{"formula": "tetragonal GeS2", "sg": "I-42d, No. 122", "experiment": "GeS2 (amorphous): optical gap 3.07 eV", "xc": "GW (G0W0@r²SCAN)", "calculated largest Eg near the Fermi energy [eV]": 3.976, "calculated occupied-unoccupied gap [eV]": 3.976}
{"formula": "trigonal Zn2CdSe3", "sg": "P3m1, No. 156", "case": "substitutional copper impurity at the zinc site (site 1 of 2), 1 in every 8 substituted", "xc": "DFT-r2SCAN", "remark": "doubtful: the moment doesn't fit the electron count, so bands are partly filled on this k-mesh", "total spin moment per cell [μ_B]": 0.771, "largest local spin magnetic moment μ_spin [μ_B]": 0.246}
{"formula": "rhombohedral Cd2SSe", "sg": "R3m, No. 160", "case": "neutral selenium antisite on the sulfur site (site 4 of 4), supercell size: 48 atoms", "xc": "DFT-HSE06", "calculated largest Eg near the Fermi energy [eV]": 1.603, "calculated occupied-unoccupied gap [eV]": 1.603}
{"formula": "monoclinic Al3GaN4", "sg": "Cc, No. 9", "case": "neutral gallium antisite on the aluminum site (site 3 of 3), supercell size: 32 atoms", "experiment": "Al0.75Ga0.25N (alloy, wurtzite, P63mc): band gap 5.25 eV (film, 300 K, deep-UV photoluminescence)", "xc": "DFT-HSE06", "calculated largest Eg near the Fermi energy [eV]": 4.486, "calculated occupied-unoccupied gap [eV]": 4.486}